Computed values

| compound | symmetry | system | functional | remark | result | expt. |
|---|---|---|---|---|---|---|
| Ni2TiAl | Fm-3m | - | optB88-vdW | - | spin moment of Ni 0.00 μB | - |
| EuGa2Se4 | Fddd | - | DFT-PBEsol | - | formation energy -1.03 eV/atom | - |
| KClO4 | Pnma | - | r2SCAN+D3 | - | lattice constant a 8.708 Å; lattice constant b 5.581 Å; lattice constant c 7.170 Å | a = 8.82 Å (oP24, on the paper's own axes) |
| RbAuI3 | C2/m, no. 12 | - | HSE06+D3 | - | calculated band gap 0.98 eV | band gap = 1.11 eV (distorted double perovskite, monoclinic, powder absorption spectroscopy) |
| L12 Cu3Au | Pm-3m, no. 221 | - | BLYP | - | volume 14.4 Å³/atom | volume = 13.08 Å³/atom (diffraction) |
| cubic cesium tin chloride | - | - | HSE06+D3 | - | calculated least direct gap 1.14 eV | optical gap = 2.83 eV (at room temperature, by diffuse reflectance, on a powder) |
| calcium metavanadate (CaV2O6) | C2/m, no. 12 | - | PBE0 | it relaxed far from the starting structure | lattice constant a 10.699 Å; lattice constant b 3.632 Å; lattice constant c 7.137 Å; cell angle β 100.93 degrees | a = 10.063, b = 3.674, c = 7.04 Å (powder, synchrotron X-ray diffraction, on the paper's own axes) |
| Ba2Cu3O4Cl2 | I4/mmm, no. 139 | - | BLYP | - | formation energy -1.66 eV/atom | - |
| ZnCr2O4 | Fd-3m | - | DFT-PBEsol | - | lattice constant a 8.265 Å | a = 8.33 Å (295 K, powder X-ray diffraction) |
| Na2Te | Fm-3m | - | r2SCAN+D4 | - | formation energy -1.11 eV/atom | formation enthalpy = -84 kcal/mol, or -1.21 eV/atom (298 K) |
| tungsten oxytetrachloride (WOCl4) | I4, no. 79 | - | RPBE | without LO-TO splitting | highest zone-center phonon 1001 cm-1 | - |
| Cu3PS4 | Pmn21 | - | revTPSS | - | formation energy -0.16 eV/atom | - |
| rhombohedral bismuth triiodide | R-3, no. 148 | on the r2SCAN+rVV10 structure | G0W0 from r2SCAN | - | calculated least direct gap 3.57 eV | smallest direct gap = 1.96 eV (single crystal, spectroscopic ellipsometry) |
| perovskite potassium magnesium fluoride | Pm-3m, no. 221 | - | r2SCAN0 | the highest polar mode's | TO phonon at Γ 484 cm⁻¹ | - |
| Ce3Ga3Ge2O10S3 | P-62c, no. 190 | - | PBE0 | - | formation energy -2.31 eV/atom | - |
| K2Ce(PO4)2 | I41/amd, no. 141 | on the r2SCAN structure | LC-ωPBE | - | calculated least direct gap 8.42 eV | K2Ce(PO4)2 (P21/c): band gap = 2.46 eV (optical absorption) |
| Ag3VO4 | C2/c | - | revTPSS | - | volume 14.2 Å³/atom | volume = 14.55 Å³/atom (153 K, diffraction) |
| double perovskite tricalcium tungstate | - | - | DFT (r2SCAN) | - | formation energy -3.05 eV/atom | formation enthalpy = -2930 kJ/mol (298 K, thermochemical tables) |
| Ta2AlC MAX phase | P63/mmc, no. 194 | - | HSE06+D3 | - | bulk modulus 226 GPa | bulk modulus = 251 GPa (by compression in a diamond-anvil cell) |
| ZrSnS3 | Pnma | - | revPBE | it relaxed far from the starting structure; the highest polar mode's | TO phonon at Γ 315 cm⁻¹ | - |
| paraelectric SbSI | Pnma | - | RPBE | it relaxed far from the starting structure | lattice constant a 11.596 Å; lattice constant b 4.226 Å; lattice constant c 11.898 Å | a = 8.533, b = 4.104, c = 10.142 Å (powder, 300 K, synchrotron XRD, on the paper's own axes) |
| C | Fd-3m | - | vdW-DF3-opt2 | without LO-TO splitting | highest zone-center phonon 1298 cm-1 | highest zone-centre phonon = 1332 cm⁻¹ (diamond, single crystal, T2g, Raman) |
| erbium chloride (ErCl3) | C2/m, no. 12 | - | DFT-PBEsol | - | formation energy -2.34 eV/atom | formation enthalpy = -996.9 kJ/mol (powder, average of published experimental values) |
| chalcopyrite silver aluminum sulfide | I-42d, no. 122 | - | vdW-DF-cx | - | calculated band gap 1.90 eV | band gap = 3.13 eV (single crystal, room-temperature gap) |
| NaSb | P21/c | - | DFT (r2SCAN) | - | lattice constant a 6.796 Å; lattice constant b 6.340 Å; lattice constant c 12.493 Å; cell angle β 117.18 degrees | a = 6.8, b = 6.34, c = 12.48 Å (experimental cell quoted from Crystal Structures 1, on the paper's own axes) |
| hexagonal lutetium manganite | P63cm, no. 185 | - | HSEsol | - | volume 11.6 Å³/atom | volume = 11.96 Å³/atom (293 K, diffraction) |
| mullite-type Bi2Ga4O9 | - | - | DFT (r2SCAN) | - | formation energy -1.82 eV/atom | - |
| rhombohedral cesium germanium chloride | R3m, no. 160 | - | optB86b-vdW | - | lattice constant a 7.552 Å; lattice constant c 9.337 Å | - |
| lithium (Li) | Im-3m, no. 229 | - | optB88-vdW | - | volume 20.1 Å³/atom | volume = 21.05 Å³/atom (20 K, diffraction) |
| BaEr2ZnO5 | Pnma, no. 62 | - | hybrid DFT (HSE06) | - | lattice constant a 12.226 Å; lattice constant b 5.656 Å; lattice constant c 7.016 Å | a = 12.262, b = 5.681, c = 7.032 Å (diffraction, on the paper's own axes) |
| Pb2VO2(SeO3)2Cl | P21, no. 4 | on the r2SCAN structure | PBE0 | - | calculated band gap 3.22 eV | Pb2VO2(SeO3)2Cl (monoclinic): band gap = 2.41 eV |
| KV4O10 | Cmcm, no. 63 | - | vdW-DF3-opt2 | - | formation energy -2.52 eV/atom | - |